When TaWSe4 in P-6m2, no. 187 is calculated with PBE+D3(BJ), the average volume per atom is 20.4 Å3/atom.
We ran PET-MAD-S 1.6 (machine-learned potential) on ScTaC2 in P63/mmc, no. 194 and found that its C44 is 104.6 GPa.
We ran DFT (PBE) on NiO in Fm-3m (+2.4% biaxial strain in the (001) plane) (remark: not the ground state) and found that its calculated VBM–CBM gap is 0.00 eV. When unstrained NiO (rocksalt (cubic), Fm-3m) is measured, the band gap is 4.3 eV.
When Ba2ZrTiO6 in P4mm (started as Cm) is calculated with rigid-ion Morse (force field), the relative energy E_rel (reference: P4mm structure) is 0.00 meV per atom.
We ran r2SCAN meta-GGA on Cd2PI in P3m1, no. 156 and found that its calculated VBM–CBM gap is 0.43 eV.
When VMoSe5 in I4mm is calculated with PET-MAD-S 1.6 (machine-learned potential), the C11 is 77.23 GPa, the C12 is 81.08 GPa, the C13 is 26.58 GPa, the C33 is 57.90 GPa and the C44 is 10.17 GPa.
When α-Ge is calculated with r2SCAN meta-GGA, the polycrystalline P-wave velocity is 5.245 km s⁻¹, the polycrystalline shear wave velocity is 3.216 km s⁻¹ and the Debye temperature from elastic constants is 372.2 K. In the lab, it shows a longitudinal speed of sound of 5.5 km/s (single crystal), a transverse speed of sound of 3.2 km/s (cubic) and a Debye temperature of 374 K (pure).
We ran GFN1-xTB (tight binding) on ordered Ga0.8Al0.2P0.4As0.6 in R3m, no. 160 ((0001) plane strained biaxially by -0.75%) and found that its strain energy per atom is 1.099 meV per atom and its avg. in-plane stress (+ = tension) is -1.038 GPa.
When Hf3CN2 in P-3m1 (+1% uniaxial strain along [0001]) is calculated with optB88-vdW, the mean density of states in a window of roughly ±0.2 eV centred on EF is 0.259 states/eV per atom.
We ran PET-OMat-S (machine-learned potential) on ZnSiN2 in R3m, no. 160 and found that its average volume per atom is 10.8 Å3/atom.
We ran DFT (PBEsol) on MoPb2 in P6222 and found that its density ρ is 13.14 g/cc, its average nearest-neighbor distance is 2.948 Å, its lattice constant a is 5.447 Å, its c lattice constant is 7.527 Å and its mean distance between the lead site and the 10 closest atoms is 3.075 Å.
When AgCuO in Cmcm, no. 63 ((100) plane strained biaxially by +1.5%) is calculated with PET-OMat-S (machine-learned potential), the average volume per atom is 14.4 Å3/atom.
We ran DFT-LDA on ordered Cd0.75Zn0.25S0.75Se0.25 in Ima2, no. 46 and found that its average electron effective mass is 0.09 m0.
We ran PW91 on HfSn2SiO8 in P2/m and found that its calculated Eg^dir is 2.156 eV.
When HfO2 in P42/nmc, no. 137 ((001) in-plane biaxial strain of -3.6%, no out-of-plane cell relaxation) is calculated with DFT (PBEsol), the average nearest-neighbor distance is 2.027 Å, the minimum distance from O to its nearest neighbors is 2.027 Å and the longest center-to-vertex distance in the O coordination polyhedron is 2.027 Å.
When γ-Ta5Si3 ((0001) plane strained biaxially by -2%) is calculated with PET-OMAD-S (machine-learned potential), the strain energy per atom is 18.48 meV per atom and the avg. in-plane stress (+ = tension) is -9.726 GPa.
When ordered Ga0.25Al0.75P0.5As0.5 in Pm, no. 6 (ε_[001] = +1.6%, uniaxial) is calculated with GLLB-SC, the average electron effective mass is 0.29 m0.
We ran DFT (PBE) on CsMn2P2 in I4/mmm (-1.5% biaxial strain in the (110) plane) and found that its mean density of states in a window of roughly ±0.2 eV centred on EF is 0.649 states/eV per atom, its spin polarization near EF is -66.97 %, its highest spin magnetic moment among all atomic sites is 1.871 μ_B, its strain energy per atom is 3.899 meV per atom and its avg. in-plane stress (+ = tension) is -1.890 GPa. In the lab, unstrained CsMn2P2 (I4/mmm) shows an ordered moment of 2.94 μB (for Mn, 3.5 K, neutron powder diffraction).
We ran rev-vdW-DF2 on Pb5Ge11 in P3m1 (remark: doubtful: the k-mesh, or the interpolation on it, may be too coarse) and found that its mean density of states in a window of roughly ±0.4 eV centred on EF is 0.242 states/eV per atom.
When Ag2Co7Sn3 in P3m1 is calculated with DFT (PBE), the mean density of states in a window of roughly ±0.4 eV centred on EF is 1.098 states/eV per atom, the spin polarization near EF is -58.20 % and the highest spin magnetic moment among all atomic sites is 1.635 μ_B.
When TaTi3Si4 in Pmmm, no. 47 is calculated with PET-OMat-S (machine-learned potential), the ΔEf is -0.46 eV/atom.
When ordered Ba0.5Sr0.5RuO3 in P4/mmm, no. 123 is calculated with r2SCAN+rVV10, the magnetic moment is 0.42 μB/atom.
We ran DFT-LDA on Al6Se5S in Cm, no. 8 (remark: doubtful) and found that its average electron effective mass is 0.43 m0.
We ran DFT (PBEsol) on ScTaO4 in Cmmm, no. 65 ((001) plane strained biaxially by -1.6%) and found that its strain energy per atom is 7.294 meV per atom and its avg. in-plane stress (+ = tension) is -5.916 GPa.